DFT results

When TiTa3C2 (P21/c) (no spin) is calculated with r²SCAN, the cell volume per atom is 13.6 A^3/atom.
When ZrTe (I41md) is calculated with r²SCAN, the cell volume per atom is 24.3 A^3/atom. When ZrTe (P-6m2) is measured, the volume is 23.68 Å³/atom (diffraction).
When V2ReC (P63/mmc) is calculated with r²SCAN, the cell volume per atom is 11.6 A^3/atom.
When delta-WN (P-6m2) is calculated with r²SCAN, the cell volume per atom is 10.2 A^3/atom. Measurements on WN (P-6m2) find a volume of 10.23 Å³/atom (diffraction).
We ran r2SCAN+U on bismuth iron oxide (BiFeO<sub>3</sub>) (P4mm, No. 99) and found that its cell volume per atom is 13.3 A^3/atom. When BiFeO3 (R3c) is measured, the volume is 12.48 Å³/atom (diffraction).
When ScInTeO6 (P321) is calculated with r2SCAN+rVV10, the cell volume per atom is 12.0 A^3/atom.
When cadmium oxide (CdO) (Fm-3m, No. 225) is calculated with PBEsol, the cell volume per atom is 12.9 A^3/atom. Measurements on CdO (Fm-3m) find a volume of 12.94 Å³/atom (diffraction).
When intermetallic Ho<sub>2</sub>RuPt (Fm-3m, No. 225) is calculated with r²SCAN, the cell volume per atom is 19.7 A^3/atom.